DFT results

According to LDA, Cr2PAs (Pmn21) (+3% uniaxial strain along [010], other dimensions held) has a magnetic moment of 0.45 μB per atom. According to r2SCAN, Pt3TeSSe4 (Cm) (at 2 GPa) has a density of states within about 0.2 eV of the Fermi level of 0.171 states/eV per atom. At the PET-OMAD-S+D3(BJ) (machine-learned potential) level, copper(I) tetrabromoaluminate (Cmmm, #65) shows a lowest optical phonon at the zone centre (negative if imaginary) of -45.20 cm⁻¹. According to PET-MAD-S 1.6 (machine-learned potential), a sheet of molybdenum diselenide (remark: without LO-TO splitting) has a highest zone-center phonon of 351 cm⁻¹. At the MACE-MPA-0 (machine-learned potential) level, Ca2RuPbO6 (P4/mmm, #123) shows a lowest optical phonon at the zone centre (negative if imaginary) of -188.9 cm⁻¹. According to PBE, MgSnO2 (Pm, #6) has a lattice constant a of 5.121 Å, a lattice constant b of 3.607 Å, a lattice constant c of 11.14 Å, a density of 4.239 g/cm³, a mean distance to the nearest neighbour of 2.052 Å and a β of the conventional cell of 91.95 °. In the lab, LiF (Fm-3m) shows a density of 2.635 g/cm³ (298 K). According to r2SCAN, wurtzite lithium fluoride has a density of 2.199 g/cm³, a mean distance to the nearest neighbour of 1.853 Å, a lattice constant a of 3.068 Å, a lattice constant c of 4.806 Å and a shortest distance from Li to another atom of 1.853 Å. At the r2SCAN level, VHf2NbC4 (Pmmm, #47) (-2% (001) biaxial strain) shows a lattice constant a of 3.118 Å, a lattice constant b of 4.389 Å, a lattice constant c of 6.423 Å, a density of 10.37 g/cm³, a mean distance to the nearest neighbour of 2.195 Å and a shortest distance from V to its first shell of neighbours of 2.195 Å. According to MACE-MPA-0 (machine-learned potential), FeNiSi2 (P21, #4) has a volume of 10.7 Å³ per atom. At the PBE level, GeSiN2O (Cm, #8) (-1.5% strain applied along the [010] axis) shows a longest distance from Si to its first shell of neighbours of 1.750 Å and a mean transverse strain of 0.343 %. Experimentally, HfO2 (monoclinic, P21/c) has a band gap of 5.7 eV. At the PBEsol level, rutile hafnia shows a calculated band gap of 3.71 eV. When unstrained GaN (P63mc) is measured, the highest zone-centre phonon is 692 cm⁻¹ (300 K, inelastic x-ray scattering). At the PBE level, wurtzite GaN (P63mc) (+1.2% biaxial strain in the (0001) plane) (remark: without LO-TO splitting) shows a highest zone-center phonon of 644 cm⁻¹. At the PBE level, antiperovskite Fe3GaN (Pm-3m, #221) (FM) (remark: doubtful: the average over energy may be far from the value at the Fermi level itself, and can even change the other way) shows a density of states within about 0.4 eV of the Fermi level of 0.870 states/eV per atom. At the PET-MAD-S 1.6 (machine-learned potential) level, WMo2Si6 (C222) (-1% uniaxial strain along [100]) shows an energy relative to the unstrained cell of 1.508 meV/atom and a uniaxial stress, positive in tension of -3.677 GPa. According to PET-MAD-S 1.6 (machine-learned potential), Hg6SSe5 (P3m1, #156) has a shear modulus (Hill average) of 14.39 GPa, a Young's modulus (Hill average) of 39.22 GPa, an elastic constant C11 of 67.01 GPa, an elastic constant C12 of 40.55 GPa, an elastic constant C13 of 33.33 GPa and an elastic constant C33 of 80.69 GPa. At the r2SCAN level, a sheet of ZnSnBr6 shows a calculated band gap of 2.37 eV. In the lab, unstrained BN (hexagonal, P63/mmc) shows a band gap of 5.97 eV (single crystal). According to GW (G0W0@PBE), boron nitride (Fmm2, #42) (under biaxial strain of +1.5% in the (010) plane, other dimensions fixed) has a calculated band gap of 4.79 eV. According to PBEsol, In2Ga2AlAs5 (Cm, #8) (uniaxially strained by +1.5% along [001], zero transverse strain) (remark: doubtful: the gap is so narrow that the bands may be crossed or inverted) has a calculated smallest direct gap of 0.070 eV. According to PBEsol, a sheet of GaS (remark: doubtful) has a hole mass (harmonic mean over directions) of 2.693 m_e. At the LDA level, Ta2WCN2 (Amm2, #38) shows a volume of 11.0 Å³ per atom. According to LDA, Mn4Ni3Pd (Im-3m, #229) (under 4 GPa pressure) has a volume of 11.4 Å³ per atom. According to MACE-MPA-0 (machine-learned potential), Ag5CuSn2 (Pmm2, #25) (remark: without LO-TO splitting) has a highest zone-center phonon of 142 cm⁻¹. At the rSCAN level, moschelite (HgI) (I4/mmm) shows a calculated smallest direct gap of 2.258 eV. According to PBE+D3(BJ), W2Re2S4TeSe3 (Pm) (at 2 GPa) has a density of states within about 0.4 eV of the Fermi level of 0.386 states/eV per atom.